Simulation summary

## strontium selenate in P2₁/c, r²SCAN-relaxed geometry
B3LYP results
theoretical smallest direct band-gap energy Eg,dir: 6.19 eV

## La₁₀OSe₁₄ in I4₁/acd
HSE06+D3 results
theoretical smallest direct band-gap energy Eg,dir: 2.24 eV

## barite-type barium chromate
HSEsol results
theoretical smallest direct band-gap energy Eg,dir: 4.57 eV
observed: band gap 2.63 eV (powder, UV-visible diffuse reflectance)

## ZnSc2S4 in Fd-3m
hybrid DFT (HSE06) results
theoretical smallest direct band-gap energy Eg,dir: 1.59 eV
observed: optical gap 2.1 eV (spinel, optical absorption)